DFT results

Q: What does PBEsol give for As4BeHgPb2 (I-42m, tetragonal) (on the lattice of BeHgSn2As4) (remark: without LO-TO splitting)?
A: The ω_max(Γ) is 532 cm-1.

Q: What does optB88-vdW give for 3R-GaSe?
A: The average volume per atom is 26.0 A^3/atom.
Experimentally, GaSe (P63/mmc) has a volume of 24.13 Å³/atom (diffraction).

Task: estimate the LDA result for CoIrW2 (Pmmm, orthorhombic).
Answer: ΔHf -0.15 eV atom⁻¹

Q: What does LDA give for CuSnY (P6_3mc, hexagonal)?
A: The density of states within about 0.2 eV of the Fermi energy is 0.166 states/eV per atom.

Q: What does AM05 give for polar orthorhombic O2Zr?
A: The computed energy gap is 3.83 eV.
When O2Zr (phase not stated) is measured, the band gap is 5.8 eV (gate oxide).

Q: What does LAK give for rock-salt CTa (-1.5% uniaxial strain along [111])?
A: The average volume per atom is 11.3 A^3/atom.
In the lab, unstrained CTa (Fm-3m) shows a volume of 11.04 Å³/atom (diffraction).

Q: What does r2SCAN give for Na6AgAuO2 (P-6m2)?
A: The electron effective mass is 0.73 m_e.

Q: What does MACE-MPA-0 (machine-learned potential) give for CaTiCu2 (P4/mmm)?
A: The lowest zone-center optical phonon frequency (negative if imaginary) is 101.7 cm-1.